compound	symmetry	system	functional	remark	result	measured
antifluorite Rb<sub>2</sub>S	-	at 3 GPa	PBE+D3(BJ)	-	cell volume per atom 33.5 Å³/atom	Rb2S (Fm-3m) at ambient pressure: volume 37.31 Å³/atom (diffraction)
BiSb<sub>3</sub>Te<sub>6</sub>	Pm, monoclinic	-3% uniaxial strain along [010]	PBE+D3(BJ)	-	calculated bandgap 0.00 eV	unstrained BiSb3Te6 (alloy, R-3m): band gap 0.17 eV (FTIR absorption edge)
2H-ZnS	-	-	PBEsol+D3	-	hole eff. mass (directional harmonic avg.) 0.445 m0	hole mass 0.49 m_e (in the basal plane, top)
YInAlN<sub>3</sub>	P3m1, trigonal	-	PET-MAD-S 1.6+D3(BJ) (machine-learned potential)	-	Voigt–Reuss–Hill shear modulus 105.3 GPa; polycrystalline Young's modulus (Hill) 268.9 GPa; C11 352.6 GPa; C12 153.7 GPa; C13 96.98 GPa; C33 408.6 GPa	-
B20 RuSi	-	-	MACE-MPA-0 (machine-learned potential)	-	cell volume per atom 13.2 Å³/atom	-
CdInAlO<sub>4</sub>	Imma, orthorhombic	-1.2% biaxial strain in the (001) plane	DFT-PBE	doubtful	hole eff. mass (directional harmonic avg.) 2.124 m0	-
Cd4HgZnS6	Cm	at 4 GPa	DFT (LDA)	-	cell volume per atom 22.2 Å³/atom	-
Pt2CuAl	P4/mmm	-	DFT-PBE	-	cell volume per atom 14.1 Å³/atom	-
2H-WSe<sub>2</sub>	-	-1.5% biaxial strain in the (0001) plane	PBE+D3(BJ)	-	calculated minimum direct energy gap 1.761 eV	unstrained WSe2 (P63/mmc): smallest direct gap 1.69 eV (0 K, reflectance of the A exciton)
ordered Hf<sub>0.5</sub>Zr<sub>0.5</sub>Ge<sub>0.5</sub>Si<sub>0.5</sub>O<sub>4</sub>	I-4, tetragonal	-	DFT-PBE	-	a 4.832 Å; lattice parameter c 10.61 Å; D<sub>calc</sub> 6.682 g/cm3; nearest-neighbor distance averaged over all atoms 1.799 Å	-
ordered Zr<sub>0.5</sub>Ti<sub>0.5</sub>	Pm-3m, cubic	at 15 GPa	EAM (force field)	without LO-TO splitting	top zone-centre optical mode 274 cm⁻¹	-
In2GaSb3N6	Cm	-	PET-MAD-S 1.6 (machine-learned potential)	-	ΔE<sub>f</sub> 0.22 eV/atom	-
Sr<sub>2</sub>ZrSnO<sub>6</sub>	P4/m, tetragonal	+1% biaxial strain in the (001) plane	MACE-MPA-0+D3(BJ) (machine-learned potential)	-	energy difference ΔE with respect to the unstrained lattice 2.328 meV/atom; avg. in-plane stress (+ = tension) 2.656 GPa	-
TaTiN	P4/nmm, tetragonal	+0.5% biaxial strain in the (100) plane	DFT-PBEsol	-	density of states within about 0.2 eV of the Fermi energy 0.982 states/eV per atom	-
TiSiC<sub>2</sub>	P6<sub>3</sub>mc, hexagonal	-	DFT-PBEsol	-	hole eff. mass (directional harmonic avg.) 0.741 m0	-
wurtzite Si<sub>0.5</sub>Ge<sub>0.5</sub>	-	+2.4% uniaxial strain along [11-20], other dimensions held	PBE0	doubtful: the step to a band edge, which was taken from another method's bands, may not hold here	calculated minimum direct energy gap 1.477 eV	-
LiLa<sub>2</sub>RuO<sub>6</sub>	P2<sub>1</sub>/c, monoclinic	-	PW91	-	net magnetic moment μ 0.30 μB per atom	-
LiHNb2O6	R3	-	MACE-MPA-0 (machine-learned potential)	-	ΔE<sub>f</sub> -2.26 eV/atom	-
K<sub>2</sub>AuInCl<sub>6</sub>	Fm-3m, cubic	-	DFT (r2SCAN)	-	ΔE<sub>f</sub> -1.42 eV/atom	-
Ru<sub>2</sub>CoNiAl<sub>4</sub>	R-3m, rhombohedral	-	WC	-	calculated bandgap 0.00 eV	-
LuHgSn	F-43m, cubic	-	DFT-PBEsol	-	minimum optical phonon frequency ω<sub>min</sub> at the Γ point (imaginary modes negative) 105.9 cm⁻¹	-
Ga<sub>3</sub>N<sub>2</sub>P	P3m1, trigonal	+2.4% biaxial strain in the (0001) plane	DFT-PBEsol	-	density of states within about 0.4 eV of the Fermi energy 0.047 states/eV per atom; energy difference ΔE with respect to the unstrained lattice 12.03 meV/atom; avg. in-plane stress (+ = tension) 5.985 GPa	-
GeBiSbTe4	-	two-dimensional (2D) nanosheet, +1% in-plane uniaxial strain perpendicular to the shortest lattice vector	hybrid DFT (HSE06)	doubtful	EA 4.99 eV	-
ordered Sn<sub>0.5</sub>Ge<sub>0.5</sub>S<sub>0.25</sub>Te<sub>0.75</sub>	Cm, monoclinic	+2% biaxial strain in the (010) plane	DFT-PBE	-	cell volume per atom 29.6 Å³/atom	-
CuGe2SnO5	P3m1	+0.75% uniaxial strain along [1-100]	rev-vdW-DF2	-	density of states within about 0.2 eV of the Fermi energy 0.262 states/eV per atom; energy difference ΔE with respect to the unstrained lattice 0.301 meV/atom; uniaxial stress (tension positive) 0.858 GPa	-
ordered Zn<sub>0.5</sub>Cd<sub>0.5</sub>Ga<sub>0.5</sub>Al<sub>1.5</sub>O<sub>4</sub>	R3m, rhombohedral	-1.5% biaxial strain in the (0001) plane	MACE-MPA-0 (machine-learned potential)	without LO-TO splitting	top zone-centre optical mode 779 cm⁻¹	-
PbAl<sub>2</sub>ZrO<sub>6</sub>	R32, rhombohedral	-	DFT (r2SCAN)	doubtful	effective mass of electrons 1.31 m0	-
BaReO<sub>3</sub>	P6<sub>3</sub>mc, hexagonal	-2% biaxial strain in the (0001) plane	DFT-PBEsol	-	density of states within about 0.2 eV of the Fermi energy 0.451 states/eV per atom; avg. in-plane stress (+ = tension) -3.603 GPa	-
InCr<sub>2</sub>FeO<sub>4</sub>I<sub>4</sub>	-	2D sheet	DFT-PBE	not the ground state	max. atomic spin moment m<sub>s</sub> 3.580 Bohr magnetons	-
GaAs	-	-4.5% uniaxial strain along [111]	MS2	without LO-TO splitting	top zone-centre optical mode 290 cm⁻¹	unstrained GaAs (F-43m): highest zone-centre phonon 269.1 cm⁻¹ (polycrystal, 295 K, micro-Raman)
NbWS<sub>3</sub>Te	P3m1, trigonal	-3% biaxial strain in the (0001) plane	PBE+D3(BJ)	-	a 3.131 Å; lattice parameter c 12.99 Å; D<sub>calc</sub> 7.537 g/cm3; nearest-neighbor distance averaged over all atoms 2.494 Å; d<sub>min</sub>(Te–first shell) 2.901 Å; maximum first-shell Te–neighbour separation r<sub>max</sub> 2.901 Å	-
W<sub>2</sub>Mo<sub>5</sub>CrN<sub>8</sub>	Pm, monoclinic	-2% uniaxial strain along [010]	MS2	-	density of states within about 0.4 eV of the Fermi energy 0.383 states/eV per atom	-